DFT results

Crystal & Symmetry & Case & Functional & Atomic volume [Å^3/atom] & experiment \\
\hline
tetragonal LiCa2CuN2 & P4_2/mnm, no. 136 & - & r²SCAN & 15 & - \\
rhombohedral Mg4VO5 & R-3m, no. 166 & - & r²SCAN & 9 & - \\
monoclinic Y2Mo2C3 & C2/m, no. 12 & - & r²SCAN & 15 & - \\
hexagonal CaSn3O4 & P-62c, no. 190 & - & r²SCAN & 17 & - \\
orthorhombic LiCaN & Pnma, no. 62 & - & HSE & 14 & - \\
hexagonal LuMn6Sn6 & P6/mmm, no. 191 & - & r²SCAN & 19 & - \\
Na2NiO2 & Cmc21 & - & r2SCAN+U & 12 & volume 11.84 Å³/atom (diffraction) \\
tetragonal ZnInAlS4 & I-4, no. 82 & - & r2SCAN+rVV10 & 22 & - \\
orthorhombic FeAlTiO5 & Cmc2_1, no. 36 & - & r2SCAN+U & 11 & - \\
trigonal Ba24Hf5WO36 & P-3, no. 147 & - & r²SCAN & 18 & - \\
tetragonal YAgTe2 & P-42_1m, no. 113 & - & r2SCAN+rVV10 & 29 & - \\
tetragonal Ba2O & P4/nmm, no. 129 & - & r²SCAN & 42 & - \\
orthorhombic FePd5 & Cmmm, no. 65 & - & r²SCAN & 15 & - \\
ferroelectric lithium niobate & - & - & r²SCAN & 11 & volume 10.62 Å³/atom (300 K, diffraction) \\
orthorhombic Ba4MgAg3 & Pmm2, no. 25 & - & GGA-PBEsol & 36 & - \\
monoclinic MgTa44B90 & C2/m, no. 12 & - & r²SCAN & 9 & - \\
orthorhombic In3AsTe2 & Immm, no. 71 & - & r²SCAN & 28 & - \\
orthorhombic cesium tetrafluoroborate & Pnma, no. 62 & - & r2SCAN+rVV10 & 17 & volume 18.14 Å³/atom (diffraction) \\
orthorhombic Pb7SiO16 & Immm, no. 71 & - & r²SCAN & 13 & - \\
NaZr2AsTe2 & R-3m & - & DFT-LDA & 24 & - \\
Mg8Hg3CdSe12 & P1 & - & HSEsol & 27 & - \\
hexagonal Ta2Al3C4 & P6_3/mmc, no. 194 & - & r²SCAN & 11 & - \\
hexagonal GdCuSn & P6_3mc, no. 186 & - & r²SCAN & 22 & - \\
hexagonal BaSrNi2O6 & P-6m2, no. 187 & no spin & r²SCAN & 13 & - \\
orthorhombic MgHg2S3 & Imm2, no. 44 & - & PBE0 & 25 & - \\
NbPd6In & P4/mmm & - & r²SCAN & 16 & - \\
Fe5CoGa6 & Cmmm & - & r²SCAN & 13 & - \\
Co2TaAl & Fm-3m & - & r²SCAN & 13 & - \\
tetragonal In4Sb3Se & I-42m, no. 121 & - & r2SCAN+rVV10 & 34 & - \\
V2Sb & I4/mmm & - & GGA-PBEsol & 17 & - \\
tetragonal NaGdO2 & I4_1/amd, no. 141 & - & r²SCAN & 14 & volume 14.28 Å³/atom (diffraction) \\
trigonal Li2CuGa3 & P3m1, no. 156 & - & r²SCAN & 14 & - \\